{"formula": "Hf2ZrSe4Te2", "sg": "C2/m", "case": "sheet, 2 layers", "xc": "r2SCAN+rVV10", "work function [eV]": 5.08}
{"formula": "NiCdSn2(10-10) surface", "sg": "P-3m1, no. 164", "case": "14.6 Å thin film", "xc": "GGA-PBE", "work function [eV]": 4.22}
{"formula": "Cs2CuNbSe4(1 0 0) surface", "sg": "Fddd, no. 70", "case": "4.3 Å thin film", "xc": "HSE06", "work function [eV]": 3.39}
{"formula": "BaAlSi", "sg": "P-6m2", "case": "(11-20) surface, 6.4 Å film", "xc": "GGA-PBEsol", "work function [eV]": 3.26}
{"formula": "FeB-type TiSi", "sg": "Pnma", "case": "(100) surface, 12.9 Å film", "xc": "GGA-PBEsol", "work function [eV]": 2.98}
{"formula": "Ni3In2Bi2", "sg": "C2/m", "case": "(001) surface, 15.4 Å film", "xc": "r²SCAN", "work function [eV]": 4.25}
{"formula": "Ni2MgSn(1 1 0) surface", "sg": "Fm-3m, no. 225", "case": "12.9 Å thin film", "xc": "PBE+rVV10L", "work function [eV]": 4.19}
{"formula": "B20 RuGe(0 0 1) surface", "sg": "P213, no. 198", "case": "7.3 Å thin film", "xc": "LDA", "work function [eV]": 4.94}
{"formula": "K4ZnCSe", "sg": "R3m", "case": "(11-20) surface, 13.8 Å film", "xc": "GGA-PBE", "remark": "doubtful", "work function [eV]": 2.44}
{"formula": "TiNbP2(1 0 0) surface", "sg": "Imm2, no. 44", "case": "8.3 Å thin film", "xc": "GGA-PBE", "work function [eV]": 4.54}
{"formula": "MoPH(11-20) surface", "sg": "P-6m2, no. 187", "case": "7.6 Å thin film", "xc": "GGA-PBE", "work function [eV]": 4.84}
{"formula": "Al", "case": "(110) film, about 10 Å thick", "xc": "GGA-PBEsol", "work function [eV]": 4.01}
{"formula": "PdNiGeSi(1 1 0) surface", "sg": "Pmm2, no. 25", "case": "9.3 Å thin film", "xc": "r²SCAN", "work function [eV]": 4.75}
{"formula": "AlB2-type ZrB2(11-20) surface", "case": "9.4 Å thin film", "xc": "GGA-PBE", "work function [eV]": 3.90, "observed": "ZrB2 (P6/mmm): work function 3.69 eV (extrapolated to 0 K from linear high-temperature dependence)"}
{"formula": "CuAl2-type Ta2Ni(1 0 1) surface", "case": "5.6 Å thin film", "xc": "LDA", "work function [eV]": 4.45}
{"formula": "HfW2TiO8(0 1 0) surface", "sg": "Cmmm, no. 65", "case": "10.3 Å thin film", "xc": "GGA-PBEsol", "work function [eV]": 4.65}
{"formula": "CoNiGe2Si2(11-20) surface", "sg": "R-3m, no. 166", "case": "5.8 Å thin film", "xc": "GGA-PBEsol", "work function [eV]": 4.80}
{"formula": "SbTe2I", "sg": "Pmma", "case": "(001) surface, 5.7 Å film", "xc": "r²SCAN", "work function [eV]": 5.26}
{"formula": "PtAgCu2", "sg": "Pmm2", "case": "(110) surface, 4.4 Å film", "xc": "r²SCAN", "work function [eV]": 5.03}
{"formula": "quaternary Heusler VFeCoAl(1 1 0) surface", "sg": "F-43m, no. 216", "case": "8.0 Å thin film", "xc": "GGA-PBEsol", "work function [eV]": 4.77}
{"formula": "fluorite-type NiSi2(1 1 1) surface", "case": "12.4 Å thin film", "xc": "GGA-PBEsol", "work function [eV]": 4.59, "observed": "NiSi2 (Fm-3m): work function 5.03 eV"}
{"formula": "CoTi", "case": "(110)-oriented film, t ≈ 8 Å, outermost Ti atoms replaced with Ga", "xc": "GGA-PBEsol", "work function [eV]": 4.89}
{"formula": "TiNbO4(1 0 0) surface", "sg": "Cmmm, no. 65", "case": "13.1 Å thin film", "xc": "LDA", "work function [eV]": 5.00}
{"formula": "W2ReS5Se", "case": "2D slab", "xc": "LDA", "remark": "doubtful", "work function [eV]": 4.28}
{"formula": "Ru2Cu3Al5(1 0 0) surface", "sg": "C2/m, no. 12", "case": "6.1 Å thin film", "xc": "r²SCAN", "work function [eV]": 4.59}
{"formula": "RuNiSi2", "case": "(110) film, about 8 Å thick, with V for the outermost Ru", "xc": "GGA-PBE", "work function [eV]": 4.50}
{"formula": "HfSTe", "sg": "P3m1, no. 156", "case": "2D slab, thickness of 4 layers", "xc": "LDA", "remark": "doubtful", "work function [eV]": 4.89}
{"formula": "CdPb(11-20) surface", "sg": "P-6m2, no. 187", "case": "5.1 Å thin film", "xc": "PW91", "work function [eV]": 3.61}
{"formula": "YNi2P2(1 0 0) surface", "sg": "I4/mmm, no. 139", "case": "7.7 Å thin film", "xc": "GGA-PBE", "work function [eV]": 3.75}
{"formula": "Ti2NbN3(0 0 1) surface", "sg": "I4/mmm, no. 139", "case": "19.4 Å thin film", "xc": "GGA-PBE", "work function [eV]": 3.20}
{"formula": "Ca2N(11-20) surface", "sg": "R-3m, no. 166", "case": "9.0 Å thin film", "xc": "GGA-PBE", "work function [eV]": 2.34, "observed": "Ca2N (R-3m): work function 3.5 eV (photoemission)"}
{"formula": "Hf2TiC3(10-10) surface", "sg": "P-3m1, no. 164", "case": "8.3 Å thin film", "xc": "GGA-PBE", "work function [eV]": 3.61}